Computed values

Compound & Space group & System & Method & Remark & Result & observed \\
\hline
In5BP6 & C2/m & - & MS0 & - & density of states within about 0.4 eV of the Fermi level 0.295 states/eV per atom & - \\
In$_3$Cu$_{12}$Fe & P4/mmm & under uniaxial strain of +1.5% in the [100] direction & DFT-r2SCAN & - & net magnetic moment 0.2 μB per atom & - \\
ZrMnO$_3$ & R3c & (0001) biaxial strain, ε = -0.75% & DFT-r2SCAN & - & largest spin moment on one atom 4.455 μB; energy relative to the unstrained cell 1.316 meV/atom; mean in-plane stress, positive in tension -2.261 GPa & - \\
Bi$_2$STe$_2$ & Cm & - & MACE-MPA-0+D3(BJ) (machine-learned potential) & - & formation energy -0.2 eV per atom & - \\
KH$_2$PO$_3$S & Cm & biaxially strained by +3% in the (001) plane, cell otherwise fixed & LAK & - & hole mass (harmonic mean over directions) 6.770 m_e; energy relative to the unstrained cell 4.886 meV/atom; mean in-plane stress, positive in tension 2.176 GPa & - \\
CoUPbBaO$_6$ & I$\bar{4}$m2 & - & DFT-PBEsol & - & net magnetic moment 0.1 μB per atom & - \\
Cu$_2$Ba$_2$PAs & P$\bar{6}$m2 & (10$\bar{1}$0) biaxial strain, ε = +3% & PET-OMAD-S (machine-learned potential) & - & energy relative to the unstrained cell 14.80 meV/atom; mean in-plane stress, positive in tension 3.121 GPa & - \\
CuFr$_2$Cl$_5$ & P4/mmm & (001) biaxial strain, ε = -0.75% & DFT-PBEsol & doubtful: the k-mesh, or the interpolation on it, may be too coarse & largest spin moment on one atom 0.281 μB & - \\
L12 NbCo3 & Pm-3m & - & N12 & - & density of states within about 0.2 eV of the Fermi level 0.999 states/eV per atom; mean Fermi velocity 2.591 10⁵ m/s & - \\
CuCo$_6$Ti$_5$ & Immm & under uniaxial strain of +3% in the [001] direction & MACE-MPA-0 (machine-learned potential) & - & volume 13 Å³ per atom & - \\
WSi$_7$C$_8$ & P3m1 & - & DFT-r2SCAN & - & density 4.642 g/cm³; mean distance to the nearest neighbour 1.894 Å; lattice constant a 3.086 Å; lattice constant c 20.67 Å; mean distance from the W site to its 4 nearest neighbours 2.045 Å & - \\
CoIr$_2$Zr & P4/mmm & (100) biaxial strain, ε = -2.4% & HISS+SOC & - & volume 14 Å³ per atom & - \\
Pb2FeTaO6 & P4/mmm & - & DFT-PBEsol & not the ground state & density of states within about 0.2 eV of the Fermi level 0.313 states/eV per atom; spin polarisation near the Fermi level -49.94 %; largest spin moment on one atom 3.129 μB & Pb2FeTaO6 (alloy, R3m): ordered moment 3.08 μB (for Fe, 10 K, neutron powder diffraction) \\
Zn$_3$CdS$_3$Se & Amm2 & - & PET-MAD-S 1.6 (machine-learned potential) & - & shear modulus (Hill average) 26.34 GPa; Young's modulus (Hill average) 69.74 GPa; Poisson's ratio (Hill average) 0.324; longitudinal speed of sound in a polycrystal 4.678 km/s; transverse speed of sound in a polycrystal 2.388 km/s; elastic Debye temperature 285.4 K & - \\
Pd$_3$Co$_2$Fe$_2$ & R3m & (0001) biaxial strain, ε = +0.8% & DFT-r2SCAN & - & volume 13 Å³ per atom & - \\
NiK$_2$H$_4$ & I4/mmm & - & DFT-r2SCAN & - & density of states within about 0.2 eV of the Fermi level 0.171 states/eV per atom & - \\
Cd$_2$Hg$_2$S$_2$TeSe & P1 & - & Stillinger-Weber (force field) & - & volume 28 Å³ per atom & - \\
In$_4$Sc$_5$Ge & P4/mmm & (110) biaxial strain, ε = +1.5% & DFT-r2SCAN & - & density of states within about 0.2 eV of the Fermi level 0.980 states/eV per atom; energy relative to the unstrained cell 3.872 meV/atom; mean in-plane stress, positive in tension 1.831 GPa & - \\
Au$_3$V & Pm$\bar{3}$m & all spins aligned parallel & DFT-HSE06 & - & net magnetic moment 0.8 μB per atom & - \\
HfAu$_3$NaTe$_4$ & P$\bar{4}$3m & (001) biaxial strain, ε = +1.2% & DFT-r2SCAN & - & mean electron effective mass 0.14 electron masses & - \\
Sn$_2$SeTe & P4/mmm & - & DFT-PBEsol & without LO-TO splitting & highest zone-center phonon frequency 92 cm⁻¹ & - \\
B2S2O9 & C2 & +1% biaxial strain in the (001) plane & HSE06+D3 & - & mean electron effective mass 0.60 electron masses & - \\
PbHg2ZnTe4 & P-4m2 & - & MGGAC & - & mean electron effective mass 0.21 electron masses & - \\
PtMn & P4/mmm & - & PBEsol+SOC & - & net magnetic moment 0.0 μB per atom & - \\